DFT results

revPBE predicts that D8m V5Si3 has a cell volume per atom of 13 Å³ per atom. Experiment gives it a volume of 13.21 Å³/atom (diffraction). BLYP gives IrO2 in P42/mnm a cell volume per atom of 11 Å³ per atom. When it is measured, the volume is 10.68 Å³/atom (diffraction). r2SCAN0 predicts that zinc-blende MgS has a cell volume per atom of 23 Å³ per atom. In experiments on MgS (Fm-3m), the volume is 17.61 Å³/atom (diffraction). r2SCANh gives cubic CaZrO3 in Pm-3m a cell volume per atom of 14 Å³ per atom. In the lab, it shows a volume of 12.99 Å³/atom (diffraction). DFT-r2SCAN gives fluorite-type AuIn2 a cell volume per atom of 24 Å³ per atom. In experiments on it, the volume is 22.91 Å³/atom (diffraction). LAK gives CrOCl in Pmmn a cell volume per atom of 16 Å³ per atom. B3LYP predicts that Pt2B in P63/mmc has a cell volume per atom of 13 Å³ per atom. r2SCANh gives LiZnPO4 in Cc a cell volume per atom of 12 Å³ per atom. Measurements on it find a volume of 11.97 Å³/atom (diffraction).